Within PBE, a (112̄0)-oriented surface of ordered Ga₀.₇₅Al₀.₂₅As (space group P3m1) (thickness t = 4.1 Å) is found to have an electron affinity (EA) of 3.69 eV. An isolated sheet of Ge₂NI (space group Pmn2₁) (2L) was studied in HSE06@PBE, where its electron affinity (EA) equals 4.07 eV. Within PBEsol, the (100) surface of MgCu2O3 (space group Pmmn) (4.0 Å film) is found to have an electron affinity (EA) of 5.07 eV. The (0001) surface of alpha-quartz GeO2 (space group P3221) (5.7 Å film) was studied in PBE0@PBE, where its electron affinity (EA) equals 5.13 eV. Within HSE06@PBE, a (001)-oriented surface of orthorhombic perovskite strontium zirconate (space group Pnma) (thickness t = 5.8 Å) is found to have an electron affinity (EA) of 1.69 eV. Experiment gives SnTe (Fm-3m) an electron affinity of 4.2 eV (8e+20 carriers per cm³, from Al-Al2O3-SnTe junction, tunnelling). A (110)-oriented surface of rock salt tin telluride (space group Fm3̄m) (thickness t = 9.1 Å) was studied in MS2, where its electron affinity (EA) equals 4.03 eV. A slab model of the (010) surface of cadmium mercury zinc telluride (CdHgZnTe₃) (thickness ≈ 9 Å, indexed as {100} in the underlying tetragonal cell) was studied in RPBE, where its electron affinity (EA) equals 3.92 eV. Experimentally, KCl (Fm-3m) has an electron affinity of 0.413 eV. A (001)-oriented surface of sylvite (potassium chloride) (thickness t = 15.6 Å) was studied in HSE06, where its electron affinity (EA) equals 0.97 eV. Within PBE, a (112̄0)-oriented surface of In₃PAsSb (space group P3m1) (thickness t = 4.3 Å) is found to have an electron affinity (EA) of 3.40 eV. When the (110) surface of ZnS (F-43m) is measured, the electron affinity is 3.8 eV ((110) face, photoemission ionisation energy minus band gap). A (110)-oriented surface of zinc blende ZnS (space group F4̄3m) (thickness t = 9.5 Å) was studied in PBEsol+U, where its electron affinity (EA) equals 3.54 eV. Within PBEsol, the (11-20) surface of Hg2SeTe (space group R3m) (4.5 Å film) is found to have an electron affinity (EA) of 3.96 eV. In the lab, SnO (P4/nmm) shows an electron affinity of 3.8 eV (printed film about 4 nm thick, UPS). Within rev-vdW-DF2, a sheet of α-SnO (space group P4/nmm) (2 layers) is found to have an electron affinity (EA) of 3.67 eV. A (112̄0)-oriented surface of ordered Ga₀.₅Al₀.₅Bi (space group P3m1) (thickness t = 6.7 Å) was studied in PBE+D3, where its electron affinity (EA) equals 4.38 eV. The (110) surface of Li2ClF (space group P4/mmm) (11.8 Å film) was studied in r2SCAN, where its electron affinity (EA) equals 0.67 eV. Within LDA, a neutral missing W atom (V_W) in a sheet of tungsten disulfide (36-atom supercell) is found to have an electron affinity (EA) of 5.65 eV. The (010) surface of Ba2LaSbO6 (space group C2/m) (6.1 Å film) was studied in PBE0@PBE, where its electron affinity (EA) equals 1.91 eV.